DFT results

We ran HSE06@PBE on cubic SrSnO3 (Pm-3m) (at 7.5 GPa) and found that its calculated band gap is 3.3 eV. Experiment gives SrSnO3 (orthorhombic perovskite, Pnma) at ambient pressure a band gap of 4.27 eV (indirect). We ran rVV10 on orthorhombic GeS (Pnma) and found that its volume per atom is 22 Å³ per atom. In experiments on it, the volume is 20.48 Å³/atom (diffraction). We ran Tersoff (force field) on SiGe (Ama2) (remark: without LO-TO splitting) and found that its maximum zone-center phonon frequency (no LO-TO splitting) is 497 1/cm. When Si0.5Ge0.5 (diamond-type random alloy, Fd-3m) is measured, the highest zone-centre phonon is 490 cm⁻¹ (film, 300 K, Raman scattering). We ran PBEsol on Ga$_3$PAs$_2$ (Cc) and found that its volume per atom is 22 Å³ per atom. We ran RPBE on Nb$_2$AsP (Imm2) ((001) in-plane biaxial strain of -1%) (remark: doubtful) and found that its D(E) averaged from about 0.2 eV below to about 0.2 eV above E$_F$ is 0.208 states/eV per atom. When Ni$_2$AlFe (P4/mmm) (at the lattice parameters of Ni$_2$MnFe) is calculated with PBE, the average nearest-neighbor distance is 2.521 Å and the average of the 12 shortest interatomic distances from the Al site is 2.550 Å. We ran r2SCAN on HfTiB$_4$ (P6/mmm) (+3.6% [0001] uniaxial strain, lateral dimensions fixed) and found that its average nearest-neighbor distance is 2.016 Å, its shortest B–neighbor distance in the first coordination shell is 1.780 Å and its longest B bond length in the first coordination shell is 1.780 Å. When Cu$_2$AsCl (P$\bar{6}$m2) (8 GPa) is calculated with r2SCAN+D3(BJ), the calculated band gap is 0.0 eV. We ran LDA on SnCdSSe (R3m) and found that its formation energy per atom is -0.5 eV/atom. We ran PBEsol on Ta$_5$Ge$_3$ (I4/mcm) ((001) in-plane biaxial strain of +0.75%) and found that its D(E) averaged from about 0.4 eV below to about 0.4 eV above E$_F$ is 0.381 states/eV per atom, its strain-induced change in total energy is 2.063 meV atom⁻¹ and its avg. in-plane stress (+ = tension) is 2.795 GPa. We ran PET-OMAD-S (machine-learned potential) on In$_3$SbS$_3$ (R3c) and found that its elastic stiffness constant C$_{44}$ is 16.72 GPa, its isotropic Poisson ratio (VRH) is 0.305, its polycrystalline longitudinal sound velocity is 3.643 km s⁻¹, its polycrystalline shear wave velocity is 1.930 km s⁻¹ and its elastic Debye temperature θ$_D$ is 221.0 K. We ran PBEsol on Be2C (Fm-3m) and found that its total (electronic + ionic) dielectric constant is 14.